Compound & Symmetry & Case & measured & Method & Result \\
\hline
EuLa3Pt5As8 & Amm2 & - & - & PBE+U & lattice parameter a 6.109 Å; lattice parameter b 6.468 Å; cell length c 19.02 Å \\
perovskite BaS$_{3}$Zr & Pnma & -1.5% (010) biaxial strain & BaS3Zr (Pnma): a = 7.064, b = 9.984, c = 7.022 Å (powder X-ray diffraction, on the paper's own axes) & PBE & lattice parameter a 7.060 Å; lattice parameter b 10.15 Å; cell length c 6.921 Å; mass per unit volume 4.350 g/cm³; average nearest-neighbor distance 2.662 Å; minimum distance from Ba to its nearest neighbors 3.147 Å \\
orthorhombic Hf$_{2}$O$_{8}$SnTi & Immm & +1.5% [010] uniaxial strain & - & PBEsol & lattice parameter a 6.263 Å; lattice parameter b 6.787 Å; cell length c 6.750 Å; mass per unit volume 7.542 g/cm³; average nearest-neighbor distance 2.018 Å; minimum distance from Hf to its nearest neighbors 2.067 Å \\
trigonal CGeSnTa & P3m1 & at a pressure of 3 GPa & - & PBEsol & lattice parameter a 3.242 Å; cell length c 15.74 Å; mass per unit volume 8.905 g/cm³; average nearest-neighbor distance 2.298 Å; minimum distance from C to its nearest neighbors 2.018 Å; largest C–ligand distance in the first coordination shell 2.214 Å \\
monoclinic Be$_{3}$Mg$_{3}$S$_{8}$Zn$_{2}$ & C2/m & at a pressure of 4 GPa & - & PBE & lattice parameter a 23.30 Å; lattice parameter b 3.399 Å; cell length c 6.245 Å; mass per unit volume 3.305 g/cm³; average nearest-neighbor distance 2.297 Å; minimum distance from Mg to its nearest neighbors 2.454 Å \\
trigonal AsGa$_{3}$InN$_{3}$ & P3m1 & +1.2% [0001] uniaxial strain & - & PBEsol & lattice parameter a 3.427 Å; cell length c 11.76 Å; mass per unit volume 6.120 g/cm³; average nearest-neighbor distance 2.040 Å; minimum distance from As to its nearest neighbors 2.345 Å; largest As–ligand distance in the first coordination shell 2.524 Å \\
orthorhombic EuNdSi$_{9}$ & Pmmn & - & - & PBE+U & lattice parameter a 3.804 Å; lattice parameter b 9.050 Å; cell length c 12.43 Å \\
orthorhombic LiNiO$_{4}$Si & Imma & - & - & PBE+U & lattice parameter a 5.402 Å; lattice parameter b 5.676 Å; cell length c 8.368 Å \\